Simulation summary

formula; space group; system; method; remark; result; observed
NaCaAsO₄; Pnma; (001) plane strained biaxially by +1.5%; PET-OMat-S (machine-learned potential); -; "energy relative to the unstrained cell 2.335 meV/atom; mean in-plane stress, positive in tension 1.625 GPa"; -
TiCrN₂; P3m1; -; RPBE; -; net moment 0.57 μB/atom; -
W₂MoO₉; Cmmm; -; WC; -; volume 15.0 Å³/atom; -
Ba₂FeTaO₆; P4/mmm; shear strain of +4.5% between the [001] and [110] directions; PET-OMat-S (machine-learned potential); -; "energy relative to the unstrained cell 8.551 meV/atom; shear stress 4.372 GPa"; -
NbSiC₂; R3m; -; GGA-PBE; -; "density of states within about 0.2 eV of the Fermi level 0.463 states/eV per atom; mean Fermi velocity 3.358 10⁵ m/s"; -
orthorhombic Cu₂GeSe₃; -; -; r²SCAN; -; volume 21.6 Å³/atom; Cu2GeSe3 (Cc): volume 21.48 Å³/atom (293 K, diffraction)
SrZn₂PAs; P3m1; -; MACE-MPA-0 (machine-learned potential); -; lowest optical phonon at the zone centre (negative if imaginary) 73.18 cm⁻¹; -
rutile TiO2; P42/mnm; +1.2% biaxial strain in the (110) plane; GGA-PBE; -; "hole mass (harmonic mean over directions) 3.301 m_e; energy relative to the unstrained cell 5.141 meV/atom; mean in-plane stress, positive in tension 6.421 GPa"; unstrained TiO2 (anatase, I41/amd): hole mass 0.8 m_e (298 K)
SnMgO₂; P4/nmm; -; r²SCAN+D3(BJ); doubtful: it includes the strain energy of another functional's geometry; energy of formation -2.03 eV/atom; -
VNbMo₂O₁₀; P4mm; -; CHGNet 0.3.0 (machine-learned potential); doubtful: it relaxed to a cell whose proportions differ from the given one's by over 8%; "elastic constant C44 18.64 GPa; Poisson's ratio (Hill average) 0.351; longitudinal speed of sound in a polycrystal 4.563 km/s; transverse speed of sound in a polycrystal 2.189 km/s; elastic Debye temperature 301.5 K"; -
PbGeP₂; P3m1; -; r²SCAN; doubtful; hole mass (harmonic mean over directions) 0.424 m_e; -
In₅AlN₆; P3m1; -; GGA-PBEsol; doubtful: the gap is so narrow that the bands may be crossed or inverted; calculated band gap 0.03 eV; -
ordered Sn₀.₃Si₀.₇; I4̄m2; +1.5% uniaxial strain parallel to [001]; GGA-PBEsol; -; volume 23.9 Å³/atom; -
ordered Sc₀.₅Al₀.₅N; P4/mmm; keeping the ScGaN₂ lattice; GGA-PBE; -; bulk modulus 164 GPa; -
CdZnAl4O8; F-43m; -; optB88-vdW; doubtful; hole mass (harmonic mean over directions) 0.904 m_e; -
TaVCN; P31m; -; GGA-PBEsol; -; volume 9.9 Å³/atom; -
ordered ZnSe₀.₅Te₀.₅; P1; -; Stillinger-Weber (force field); -; energy relative to the P3m1 order -5.167 meV/atom; -
W2MoTe2SSe3; -; sheet, -0.75% biaxial strain in its plane; GGA-PBE; -; "mean distance to the nearest neighbour 2.539 Å; height between the outermost atoms 3.914 Å; shortest distance from Se to its first shell of neighbours 2.534 Å; longest distance from Se to its first shell of neighbours 2.555 Å"; -
GaAlNAs; R3m; -; r²SCAN; -; "density 4.647 g/cm³; mean distance to the nearest neighbour 2.058 Å; lattice constant a 3.591 Å; lattice constant c 17.82 Å; mean distance from the N site to its 4 nearest neighbours 2.080 Å"; -
face-centered cubic Ir; -; at a pressure of 8 GPa; GGA-PBE; -; volume 14.2 Å³/atom; Ir (Fm-3m) at ambient pressure: volume 14.15 Å³/atom (diffraction)
KLi₂AsO₄; I4̄2m; -; GGA-PBEsol; -; mean electron mass 0.54 m_e; -
low clinoenstatite MgSiO₃; -; -; HSEsol; -; calculated smallest direct gap 6.613 eV; MgSiO3 (enstatite, Pbca): band gap 8.8 eV (300 K, normal-incidence specular reflectance)
YbSi; Cmcm; ε = +1.6% along [100], all other strain components zero; r²SCAN+D3(BJ); doubtful; mean Fermi velocity 3.693 10⁵ m/s; -
defect chalcopyrite ZnIn₂Se₄; -; -; GGA-PBE; -; energy of formation -0.60 eV/atom; -
Li₂CuW₂O₈; P1̄; +3% uniaxial strain parallel to [100]; GGA-PBE; -; "largest spin moment on one atom 0.594 μB; energy relative to the unstrained cell 3.121 meV/atom; uniaxial stress, positive in tension 3.232 GPa"; unstrained Li2CuW2O8 (P-1): ordered moment 0.65 μB (for Cu, 1.5 K, neutron powder diffraction)
HfSn2N4; Pm; -; PET-MAD-S 1.6 (machine-learned potential); -; energy of formation -0.44 eV/atom; -
ordered Zr₀.₂₅Ti₀.₇₅O₂; C222; shear strain of +1.2% between the [100] and [010] directions; GGA-PBE; -; "shortest distance from Zr to its first shell of neighbours 2.059 Å; longest distance from Zr to its first shell of neighbours 2.126 Å"; -
NiAg₂Cu₄; I4mm; -; GGA-PBEsol; -; volume 12.7 Å³/atom; -
ordered Ge₀.₁Si₀.₉; I4̄; -; GFN1-xTB (tight binding); -; calculated smallest direct gap 0.917 eV; -
ordered SnS₁.₅Se₀.₅; P3m1; -; SevenNet-l3i5+D3(BJ) (machine-learned potential); -; energy of formation -0.49 eV/atom; -
Ta₃Hf₂C₅; I4/mmm; -; PET-MAD-S 1.6 (machine-learned potential); -; "shear modulus (Hill average) 153.3 GPa; Young's modulus (Hill average) 379.8 GPa; elastic constant C11 444.3 GPa; elastic constant C12 209.2 GPa; elastic constant C13 72.10 GPa; elastic constant C33 581.7 GPa"; -
HfZrMo4N6; C2/m; -; GGA-PBEsol; -; density of states within about 0.4 eV of the Fermi level 0.496 states/eV per atom; -